Comparing methods with experiment: volume

C3H8N10O (P-1)
- calculated, r²SCAN+rVV10: 8.74 Å³/atom
- lab: 9.26 Å³/atom (298 K, diffraction)

C6H4CoN4O2 (P212121)
- calculated, r²SCAN+rVV10: 10.71 Å³/atom
- lab: 11.41 Å³/atom (293 K, diffraction)

PbBi6O4(PO4)4 (P-1)
- calculated, r²SCAN+rVV10: 13.52 Å³/atom
- calculated, HSE06: 14 Å³/atom
- calculated, r2SCAN: 13.82 Å³/atom
- lab: 13.73 Å³/atom (diffraction)

C6H14N2O2Si (P-1)
- calculated, r²SCAN+rVV10: 9.27 Å³/atom
- lab: 10.12 Å³/atom (194 K, diffraction)

LiC3O3N3H3Cl (R3m)
- calculated, HSE06: 12.13 Å³/atom
- calculated, r2SCAN: 11.66 Å³/atom
- calculated, PBEsol: 11.71 Å³/atom
- calculated, LDA: 10.79 Å³/atom
- calculated, PBEsol0: 11.53 Å³/atom
- lab: 11.57 Å³/atom (298 K, diffraction)

Na3B6O10Cl (P212121)
- calculated, r2SCAN: 11.79 Å³/atom
- lab: 11.83 Å³/atom (296 K, diffraction)

Ni3Sb4O6F6 (I-43m)
- calculated, r2SCAN: 13.92 Å³/atom
- calculated, PBE+U: 14.49 Å³/atom
- calculated, r²SCAN+U: 14.01 Å³/atom
- calculated, PBE: 14.4 Å³/atom
- lab: 13.87 Å³/atom (293 K, diffraction)

CdThMo3O12 (P63/m)
- calculated, HSE06: 16.13 Å³/atom
- calculated, r2SCAN: 15.66 Å³/atom
- lab: 15.54 Å³/atom (diffraction)

C3H6Cl4CuN2O (P21/c)
- calculated, r²SCAN+rVV10: 12.84 Å³/atom
- lab: 13.40 Å³/atom (diffraction)

ZrZn (Pm-3m)
- calculated, PBEsol: 17.87 Å³/atom
- calculated, LDA: 17.25 Å³/atom
- calculated, r2SCAN: 18.35 Å³/atom
- calculated, PET-OMat-S (machine-learned potential): 18.63 Å³/atom
- calculated, PBE: 18.6 Å³/atom
- lab: 18.56 Å³/atom (diffraction)

FeWO4 (P2/c)
- calculated, PBE: 12.53 Å³/atom
- calculated, r2SCAN: 12.29 Å³/atom
- lab: 11.13 Å³/atom (diffraction)
- lab: 11.66 Å³/atom (diffraction)
- lab: 11.31 Å³/atom (diffraction)
- lab: 11.25 Å³/atom (diffraction)

Li2(BH4)(NH2) (R-3)
- calculated, r2SCAN: 8.83 Å³/atom
- lab: 9.33 Å³/atom (298 K, diffraction)